LAK predicts that Cd₄Zn₂SSe₅ (No. 156) (biaxially strained by -1.5% in the (0001) plane) has a calculated smallest direct gap of 1.486 eV.
HSE06 hybrid DFT gives alpha-quartz GeO₂ (No. 154) a calculated smallest direct gap of 5.393 eV. When it is measured, the band gap is 6.6 eV (hexagonal, quartz type).
AM05 gives Mg₃HgO₄ (No. 65) ((100) in-plane biaxial strain of -2.25%, no out-of-plane cell relaxation) a calculated smallest direct gap of 1.186 eV.
HSE06@PBE predicts that LiBiPb₂O₆ (No. 146) (biaxially strained by -1% in the (0001) plane) has a calculated smallest direct gap of 2.109 eV.
HSEsol gives pyrite-type RuS₂ a calculated smallest direct gap of 1.930 eV. Experimentally, it has a smallest direct gap of 1.85 eV.
GW (G0W0@PBE) predicts that SnSiC₂ (No. 115) has a calculated smallest direct gap of 2.595 eV.
GGA-PBE gives a 2D form of CaHgCl₄ a calculated smallest direct gap of 2.601 eV.
HSE06@PBE gives HfZrO4 (P-4m2) (+1% uniaxial strain along [110]) a calculated smallest direct gap of 6.319 eV.
GW (G0W0@PBE) gives tetragonal SiS₂ (No. 122) a calculated smallest direct gap of 4.762 eV.
PBEsol+D3 predicts that zinc blende GaP (No. 216) ((001) in-plane biaxial strain of +2.4%, no out-of-plane cell relaxation) has a calculated smallest direct gap of 1.095 eV. As measured, unstrained GaP (F-43m) has a smallest direct gap of 2.89 eV.
WC gives KGaO₂ (No. 227) (at 5 GPa) a calculated smallest direct gap of 2.323 eV.
LDA (VWN) predicts that YAl₂N₃ (No. 156) has a calculated smallest direct gap of 2.596 eV.
HSE06 hybrid DFT gives β-Si₃N₄ (No. 176) a calculated smallest direct gap of 5.949 eV. Experiment gives Si3N4 (cubic spinel, Fd-3m) a band gap of 4.8 eV (powder, soft X-ray absorption and emission spectroscopy).
GW (G0W0@PBE) gives 1T-HfS2 (P-3m1) a calculated smallest direct gap of 2.689 eV.
HSE06@PBE gives a sheet of CaH2O2 a calculated smallest direct gap of 5.367 eV.
GW (G0W0@PBE) predicts that 3C-SiC (+2.4% shear deformation between [001] and [110]) has a calculated smallest direct gap of 5.425 eV. When unstrained SiC (cubic, F-43m) is measured, the smallest direct gap is 6.0 eV (300 K).
HSE06 hybrid DFT predicts that Al₅P₂As₃ (No. 119) ([100] axis strained by +2%, remaining dimensions unchanged) has a calculated smallest direct gap of 2.193 eV.
HSE06 hybrid DFT gives a 2D form of GaCl₃ (same cell size and shape as ScCl₃) a calculated smallest direct gap of 5.195 eV.
DFT-LDA predicts that In₃GaSe₄ (No. 156) (remark: doubtful: the gap is so narrow that the bands may be crossed or inverted) has a calculated smallest direct gap of 0.067 eV.
HSE06 hybrid DFT predicts that HfZrTi₂O₈ (No. 3) has a calculated smallest direct gap of 4.466 eV.
HSE06@PBE predicts that a sheet of GaTe has a calculated smallest direct gap of 2.735 eV.
HSE06@PBE predicts that SiO₂ (No. 5) (biaxially strained by +1.5% in the (001) plane) has a calculated smallest direct gap of 7.359 eV. When unstrained SiO2 (P42/mnm) is measured, the optical gap is 8.75 eV (single crystal, 290 K, optical absorption threshold).
PBE0@PBE predicts that RbClF₂ (No. 166) has a calculated smallest direct gap of 6.317 eV.
HSE06 hybrid DFT gives AgGaAsCl (I212121) a calculated smallest direct gap of 1.592 eV.
GGA-PBE gives Ag₂InGaO₄ (No. 10) a calculated smallest direct gap of 0.254 eV.
PBE0@PBE gives LaLuTaNbO₈ (No. 3) ((010) in-plane biaxial strain of +2%, no out-of-plane cell relaxation) a calculated smallest direct gap of 6.427 eV.
HSE06@PBE predicts that wurtzite CdSe (P63mc) has a calculated smallest direct gap of 1.451 eV. When it is measured, the band gap is 1.73 eV (wurtzite, at Γ).
HSE06@PBE predicts that TaSbO₅ (No. 107) (at 20 GPa) has a calculated smallest direct gap of 2.889 eV.
PBE0@PBE gives GaAl2N3 (P3m1) (-1% biaxial strain in the (0001) plane) a calculated smallest direct gap of 4.786 eV. Measurements on GaAl2N3 (alloy, P63mc) find a band gap of 4.87 eV (film, optical transmittance and reflectance).
MS2 predicts that Sn₂ZrTiO₆ (No. 99) has a calculated smallest direct gap of 2.357 eV.
GGA-PBE gives SiZrO4 (R-3m) a calculated smallest direct gap of 1.577 eV.
r²SCAN+rVV10 gives MgCdTe₂ (No. 115) a calculated smallest direct gap of 2.012 eV.